First-principles data

r2SCAN meta-GGA run on LaSO (Cmce) finished: unit-cell parameter a = 13.27 angstrom, b-axis lattice constant = 5.951 angstrom, lattice constant c = 5.945 angstrom, density = 5.291 g/cm³, mean nearest-neighbor separation = 2.293 angstrom; vs experimental value: a = 13.215, b = 5.943, c = 5.938 Å (diffraction, on the paper's own axes)
r2SCAN meta-GGA run on LiSr2AuO4 (P4/mmm) finished: density = 6.613 g/cm³, mean nearest-neighbor separation = 2.172 angstrom, unit-cell parameter a = 5.709 angstrom, lattice constant c = 3.414 angstrom, ⟨dNN⟩ (Au site, 4-fold coordination) = 2.014 angstrom
DFT (PBEsol) run on Mg2CdZnS4 (Cm) finished: ΔEf = -1.07 eV/atom
GLLB-SC run on ordered Mg₀.₂₅Cd₀.₇₅Se (P4̄3m) finished: calculated electronic band gap = 2.21 eV
DFT (PBEsol) run on RbCdAs (P4/nmm) (remark: doubtful: the gap is so narrow that the bands may be crossed or inverted) finished: calculated electronic band gap = 0.10 eV
PET-OMAD-S (machine-learned potential) run on In7P2As5 (R3m) finished: V/N = 27.4 Å3/atom
r2SCAN meta-GGA run on Au₃VTe₄ (P4̄3m) finished: harmonic mean of the directional hole effective masses = 0.293 m_0
HSE12s run on SnPt₄S₃Se₇ (P3m1) finished: calculated minimum direct band gap = 1.153 eV
HSE06 hybrid DFT run on Mo3SiGe5 (C2) finished: calculated electronic band gap = 0.39 eV
r2SCAN meta-GGA run on ZrNi₂Zn₃ (P6/mmm) finished: ΔEf = -0.36 eV/atom
DFT-LDA run on NiC₂N₂SeS (Cm) finished: max. atomic spin moment ms = 1.234 μB
DFT (PBEsol) run on PdCd₂Ga (Fmmm), at the lattice parameters of PdAu₂Ga finished: calculated electronic band gap = 0.00 eV
LAK run on TiPtGe (P6̄2m) (remark: doubtful: it includes the strain energy of another functional's geometry) finished: ΔEf = -0.75 eV/atom
DFT (PBEsol) run on ZnSiN₂ (R3̄m), [112̄0] axis strained uniaxially by -0.5% finished: strain energy per atom = 0.390 meV atom⁻¹, uniaxial stress σ (positive in tension) = -2.434 GPa
HSE06 hybrid DFT run on RbSbTe₂ (R3m) finished: V/N = 37.4 Å3/atom
SevenNet-l3i5 (machine-learned potential) run on MgTiCuZn (F-43m) finished: V/N = 15.5 Å3/atom
r2SCAN meta-GGA run on NaPbCl3 (Pm) finished: softest optical mode frequency at q = 0 (negative if unstable) = 31.53 1/cm, average high-frequency dielectric constant = 2.853, direction-averaged n(0) = 1.689
r2SCAN meta-GGA run on PbSi2CGe2 (P3m1), +1% biaxial strain in the (11-20) plane finished: electronic density of states near the Fermi level (within about 0.2 eV) = 0.048 states/eV per atom, strain energy per atom = 2.362 meV atom⁻¹, average in-plane stress (tensile positive) = 1.831 GPa
r²SCAN+rVV10 run on WNi₃ (Pm3̄n) finished: electronic density of states near the Fermi level (within about 0.2 eV) = 0.229 states/eV per atom
HSE06 hybrid DFT run on Mg₂CoSn (P6₃/mmc) finished: softest optical mode frequency at q = 0 (negative if unstable) = 85.25 1/cm
DFT (PBEsol) run on In2SbAs (P4/mmm) finished: density = 7.044 g/cm³, mean nearest-neighbor separation = 2.928 angstrom, mean interatomic distance between arsenic and its 6 nearest neighbouring atoms = 2.929 angstrom, mean interatomic distance between antimony and its 6 nearest neighbouring atoms = 2.929 angstrom
CAM-B3LYP run on Ag₂AlF₅ (Immm) finished: calculated minimum direct band gap = 6.863 eV
r2SCAN meta-GGA run on ZrGa₂ (P6/mmm), sheared by +1.5% between the [0001] and [112̄0] axes (remark: without LO-TO splitting) finished: highest-frequency Γ mode without LO–TO splitting = 298 1/cm
DFT (PBEsol) run on W3NbC2N2 (Pmm2), on the lattice of Ta3NbC2N2 finished: electron-phonon mass enhancement parameter λ = 0.465, electron mean free path at 300 K = 6.337 nm
TPSS run on W₅Ru₃ (Pm) (remark: doubtful: it includes the strain energy of another functional's geometry) finished: ΔEf = 0.14 eV/atom
rVV10 run on CSe₂ (Cmce), at p = 6 GPa (remark: without LO-TO splitting) finished: highest-frequency Γ mode without LO–TO splitting = 1226 1/cm
HSE06 hybrid DFT run on Ag₂ScF₅ (Immm) finished: calculated electronic band gap = 3.51 eV
MACE-MPA-0 (machine-learned potential) run on BiSb7 (R3m) finished: V/N = 33.0 Å3/atom
DFT (PBEsol) run on Ga₂AlP₂As (P3̄m1), at p = 6 GPa finished: softest optical mode frequency at q = 0 (negative if unstable) = 92.09 1/cm
vdW-DF3-opt2 run on La₂Cu₂GeSn (P6̄m2) (remark: doubtful: the average over energy may be far from the value at the Fermi level itself, and can even change the other way) finished: electronic density of states near the Fermi level (within about 0.2 eV) = 0.397 states/eV per atom
r2SCAN meta-GGA run on zincblende AlAs, (110) plane strained biaxially by -0.75% finished: strain energy per atom = 1.308 meV atom⁻¹, average in-plane stress (tensile positive) = -1.229 GPa
HSE06 hybrid DFT run on Sr5MgS6 (C2/m), -2.4% uniaxial strain along [010] finished: longest Mg–X distance (X = first-shell neighbor) = 2.809 angstrom, ⟨ε⊥⟩ = 0.614 %